## tetragonal Ga2Al2Eu (#139)
PBE results
net spin moment: 1.4 μ_B/atom
observed: saturation moment per atom 1.4 μB (tetragonal ordered BaAl4-type, Al on 4d and Ga on 4e, single crystal, 1.8 K, magnetisation isotherms up to 7 T)